Computed values

1. GeO₁₆SiSn₆ (No. 71): MACE-MPA-0 (machine-learned potential) atomic volume 12 Å3/atom
2. beta-HgS: GGA-PBEsol atomic volume 26 Å3/atom [lab value: volume = 25.05 Å³/atom (diffraction)]
3. Si3Ge5 (P-43m): Tersoff (force field) atomic volume 22 Å3/atom
4. ordered Mg₀.₂₅Cd₀.₇₅F₂ (No. 221): CHGNet 0.3.0 (machine-learned potential) atomic volume 13 Å3/atom
5. Y2Sc2AlGaN6 (C2): PET-OMat-S+D3(BJ) (machine-learned potential) atomic volume 12 Å3/atom
6. Sb₂SeTe₂ (No. 160): r2SCAN+D3(BJ) atomic volume 31 Å3/atom [lab value: Sb2SeTe2 (R-3m): volume = 30.32 Å³/atom (302 K, diffraction)]
7. HfO₈Ti₂Zr (No. 6): PET-OMAD-S (machine-learned potential) atomic volume 18 Å3/atom
8. MoSnSi (P3212): r²SCAN atomic volume 16 Å3/atom
9. BaSrSb6 (P4/mmm): MACE-MPA-0 (machine-learned potential) atomic volume 31 Å3/atom
10. CaZnCr4S8 (F-43m): PET-OMat-S (machine-learned potential) atomic volume 20 Å3/atom
11. Pt4NiPd3Si8 (Pm): PET-OMat-S (machine-learned potential) atomic volume 15 Å3/atom
12. ordered Hf₂.₅Zr₀.₅N₄ (No. 82): GGA-PBE atomic volume 16 Å3/atom